Calculated properties

Formula; Symmetry; Case; Theory; Remark; Theoretical electronic band gap [eV]; expt.
rhombohedral Ca4FeO5; R-3m; -; r²SCAN+U+rVV10; -; 2.63; -
tetragonal Cu2ZnTiS4; I-42m; -; HSE06; -; 1.65; -
tetragonal Li3Ti5Al8; P4/mmm; -; r2SCAN; -; 0.00; -
monoclinic Li3LuI6; C2; -; HSE06; -; 4.34; -
Ca3Al6(BO3)8; R32; -; r2SCAN; -; 5.22; -
trigonal Cs2CoBrF3; P-3m1; -; r2SCAN; -; 2.27; -
orthorhombic CuMg2InSe4; Pmn21; -; HSE06; -; 1.89; -
monoclinic CaLuCuS3; P21/m; -; HSEsol; -; 1.59; -
tetragonal NbNi2; I4/mmm; -; r2SCAN; -; 0.00; -
rhombohedral Cs3Ba2SbBr4; R-3m; -; HSE06; -; 1.69; -
cubic perovskite RbCaH3; -; -; HSE06; -; 4.45; -
monoclinic GePO2F5; C2; -; HSE06; -; 7.37; -
tetragonal Cs3YF6; I4/mmm; -; HSE06; -; 7.31; -
orthorhombic HgF2; Pnma; start: r²SCAN; GW (G₀W₀@r²SCAN); -; 3.20; -
monoclinic Y2O2(SO4); C2/c; -; HSE06; -; 6.97; -
Sm2Mg3Zn; R-3m; -; r2SCAN; 4f levels left out; 0.00; -
SrB2O3F2; P31m; -; an optimally tuned hybrid with spin-orbit coupling; -; 10.90; -
hexagonal BaFe2O4; P6322; -; HSE06; -; 4.59; -
tetragonal Na2VSiO5; P4/nmm; -; r2SCAN; -; 1.63; -
Sc2CrFeSi2; P21/m; -; r2SCAN; -; 0.00; -
tetragonal AgBr; P42/mmc; -; DD-r²SCANH with spin-orbit coupling; -; 2.44; AgBr (Fm-3m): band gap = 2.5 eV (powder, UV-vis diffuse reflectance)
trigonal LiAl(SO4)2; P3; -; HSE06; -; 5.28; -
monoclinic Ca2ScSbO6; P21/c; -; HSE06; -; 5.79; -
orthorhombic NaPbSbTe3; Pmn21; -; r²SCAN+rVV10; -; 0.67; -
trigonal Mg2ZrBr6; P3m1; -; evGW0; -; 1.76; -
rhombohedral Cs2NaAu3Bi2; R3m; -; r²SCAN+rVV10; -; 0.97; -
monoclinic NaTaF4; P21/c; -; HSE06; -; 2.19; -
hexagonal KLiSO4; -; -; HSE06; -; 7.28; -
trigonal Ti3Ir3Bi2Sb; P3m1; -; HSE06; -; 1.59; -
tetragonal Li2ZnTiO4; P4/nmm; -; HSE06; -; 2.95; -
orthorhombic SnO; Pca21; -; HSE06; -; 2.34; SnO (P4/nmm): band gap = 0.7 eV (indirect, optical absorption)
monoclinic NaBiHf2O6; C2/m; -; r2SCAN; -; 3.59; -